Calculated properties

crystal & space group & system & functional & remark & net magnetic moment μ [μB per atom] & observed \\
\hline
FePtNi & Imm2 & (100)-oriented surface, 5.4 Å film & GGA-PBE & - & 1.41 & - \\
VRh$_2$Sn & I4/mmm & - & GGA-PBEsol & - & 0.29 & - \\
MnP & - & (001) film, about 9 Å thick, with As for the outermost P & DFT-LDA & doubtful: the cells may be in different spin or electronic states, so their differences needn't come from the stated change & 0.50 & - \\
Fe3Co & Pmma & - & DFT-LDA & - & 2.26 & Fe0.75Co0.25 (alloy, Im-3m): saturation moment per atom = 2.45 μB (magnetization) \\
MnFePdSi & - & (110) thin film, about 8 Å thick, with Cu for the outermost Fe & GGA-PBEsol & - & 1.14 & - \\
PtNi$_3$ & Cmmm & - & r²SCAN & doubtful & 0.62 & Ni0.75Pt0.25 (alloy): saturation moment per atom = 0.44 μB \\
Fe$_5$Co & Cmmm & (010)-oriented surface, 4.0 Å film & r²SCAN & - & 2.67 & - \\
FeNi & R$\bar{3}$m & - & GGA-PBE & - & 1.61 & Fe0.5Ni0.5 (alloy, Fm-3m): saturation moment per atom = 1.65 μB (magnetisation) \\
RhPd$_2$ & - & (0001) thin film, about 14 Å thick ({111} on the underlying cubic axes), with Pt for the outermost Pd & r²SCAN+rVV10 & - & 0.76 & - \\
KRbMn$_2$F$_6$ & Fm$\bar{3}$m & - & GGA-PBE & not the ground state & 1.00 & - \\
RhCoNi$_3$ & Imm2 & - & r²SCAN+rVV10 & - & 1.01 & - \\
Fe2CoNi & P4/mmm & (110) surface, 3.4 Å film & DFT-LDA & - & 1.92 & - \\
titanium nitride & - & (11$\bar{2}$0) thin film, about 7 Å thick, with Cr for the outermost Ti & GGA-PBE & - & 0.38 & - \\
NiNbO$_4$ & P2/c & (001)-oriented surface, 7.5 Å film & r²SCAN+rVV10 & - & 0.17 & - \\
MnCo2Si & - & (110) film, about 8 Å thick & r²SCAN & - & 1.30 & - \\
β-H$_2$NiO$_2$ & - & nanosheet, 4 layers & HSE03 & - & 0.40 & - \\